Simulation summary

Task: estimate the MACE-MPA-0 (machine-learned potential) result for Cu9EuMg2 [#194].
Answer: atomic volume 15.2 Å^3/atom

Task: estimate the r2SCAN+rVV10 result for litharge (lead monoxide).
Answer: calculated energy band gap 1.48 eV
In the lab, PbO (P4/nmm) shows a band gap of 1.9 eV (litharge (α, tetragonal)).

Q: What does PBEsol give for LaSbIn2O6 [P-3m1]?
A: The theoretical density is 6.483 g/cc, the average nearest-neighbor distance is 2.167 Å, the lattice parameter a is 3.742 Å, the length of lattice vector c is 12.38 Å and the ⟨d⟩ from the Sb site to its 6 NNs is 2.363 Å.

Task: estimate the LDA result for C15 Laves phase V2Ta.
Answer: calculated energy band gap 0.00 eV
Experimentally, it has a band gap of 0 eV (C-15, a metal, no gap).

Q: What does PBEsol give for Ga3In2N5 [#160] (+1.5% shear strain between [1-100] and [11-20]) (remark: doubtful: the gap is so narrow that the bands may be crossed or inverted)?
A: The calculated energy band gap is 0.14 eV.
Experiment gives Ga3In2N5 (alloy, P63mc) a band gap of 2.05 eV (film, optical transmission).

Task: estimate the LDA result for GeSc2Sb2Te7 [#156].
Answer: heat of formation -0.58 eV per atom

Task: estimate the MACE-MPA-0 (machine-learned potential) result for IrAu2CdZn4 [R-3m].
Answer: heat of formation -0.12 eV per atom

Task: estimate the r2SCAN result for Sr2PdO3 [Immm] (+3.6% biaxial strain in the (001) plane, other dimensions held) (remark: without LO-TO splitting).
Answer: ω_max(Γ) 537 cm-1

Task: estimate the r2SCAN result for Bi2AlGa [#156].
Answer: heat of formation 0.03 eV per atom

Task: estimate the PBEsol result for antifluorite disodium oxide (+3% shear strain between [001] and [110]) (remark: doubtful).
Answer: orientationally averaged effective hole mass (harmonic average) 1.342 mₑ

Task: estimate the PBE result for B20 iron monosilicide (at 2 GPa).
Answer: lattice parameter a 4.451 Å, theoretical density 6.324 g/cc, average nearest-neighbor distance 2.281 Å, shortest bond length from Si to its first coordination sphere 2.281 Å, largest Si–ligand distance in the first coordination shell 2.759 Å and relative change in volume ΔV/V_0 -0.893 %
Measurements on FeSi (P213) at ambient pressure find a density of 6.1 g/cm³. Measurements on FeSi (fersilicite, P213) at ambient pressure find a = 4.48 Å.

Q: What does r2SCAN+D3(BJ) give for SnGe3O8 [#65] (-3% uniaxial strain along [001])?
A: The atomic volume is 9.9 Å^3/atom.

Task: estimate the PET-OMat-S (machine-learned potential) result for Al3PAs2 [C222].
Answer: Voigt–Reuss–Hill shear modulus 41.58 GPa, isotropic Young's modulus in the Voigt–Reuss–Hill (VRH) scheme 104.5 GPa, frequency of the highest optical mode at Γ in the computed cell 413.3 cm-1 and ΔE relative to the I-4m2 configuration -0.976 meV per atom

Task: estimate the PBE result for Sr2ScNbO6 [I4/m] (remark: doubtful).
Answer: electron effective mass 0.78 mₑ

Task: estimate the HSEsol result for InSc2N3 [#164] (+2% biaxial strain in the (0001) plane).
Answer: calculated energy band gap 2.17 eV

Task: estimate the WC result for rock-salt LaP [Fm-3m] (remark: doubtful).
Answer: electronic density of states near the Fermi level (within about 0.2 eV) 0.118 states/eV per atom

Task: estimate the PET-OMat-S (machine-learned potential) result for BaMnPBi [#139].
Answer: compression modulus 25 GPa

Q: What does r2SCAN give for BePb2S2Se [#156] (remark: doubtful: the gap is so narrow that the bands may be crossed or inverted)?
A: The calculated energy band gap is 0.14 eV.

Task: estimate the r2SCAN result for a two-dimensional (2D) nanosheet of SnSSe.
Answer: electron affinity (EA) 5.20 eV

Task: estimate the PBE result for ZnCd3S4 [#156] (+2.4% biaxial strain in the (0001) plane, other dimensions held).
Answer: electron effective mass 0.12 mₑ

Task: estimate the r2SCAN+rVV10 result for Ni2OSBr2 [Pmm2].
Answer: electronic density of states near the Fermi level (within about 0.2 eV) 0.320 states/eV per atom, spin polarization near E_F 89.59 % and maximum local spin moment 0.977 μB

Q: What does PBEsol give for Sn4S5Se3 [#8] (+0.8% uniaxial strain along [100]) (remark: doubtful)?
A: The orientationally averaged effective hole mass (harmonic average) is 0.557 mₑ.

Task: estimate the SevenNet-0 (machine-learned potential) result for P2Pb2O7 [#227] (remark: without LO-TO splitting).
Answer: ω_max(Γ) 605 cm-1

Q: What does PBE+D4 give for AlGaIn2As4 [#25] (-2.4% biaxial strain in the (100) plane)?
A: The atomic volume is 24.7 Å^3/atom.